Simulation summary

With PBEsol, we obtain for Ga5AlP4Sb2 (Pmm2, no. 25) a calculated Eg^dir of 0.339 eV.

Calculations on SrMgC2O6 (R-3, no. 148) with OFR2 yield a calculated Eg^dir of 5.237 eV.

Calculations on In2Ga4PAs5 (Pmm2, no. 25) (-1.2% uniaxial strain along [001]) with LDA yield a calculated Eg^dir of 0.235 eV.

Calculations on RbBaP (P63/mmc, no. 194) with LAK yield a calculated Eg^dir of 1.464 eV.

Calculations on wurtzite silicon carbide (+1.6% uniaxial strain along [1-100], other dimensions held) with rMGGAC yield a calculated Eg^dir of 4.691 eV. Experimentally, unstrained SiC (3C, F-43m) has a smallest direct gap of 6.0 eV (298 K).

Calculations on AgGaTe2 (I-42d) with PBE0 yield a calculated Eg^dir of 1.763 eV. Experiment gives it a band gap of 1.32 eV (chalcopyrite, 300 K).

With HSE06, we obtain for silicon phosphide (R3m, no. 160) a calculated Eg^dir of 2.676 eV. When SiP (Cmc21) is measured, the band gap is 1.71 eV.

Calculations on LaSc2Ga2N5 (R-3m, no. 166) (on the lattice of YSc2Ga2N5) with DD-r2SCANH yield a calculated Eg^dir of 1.536 eV.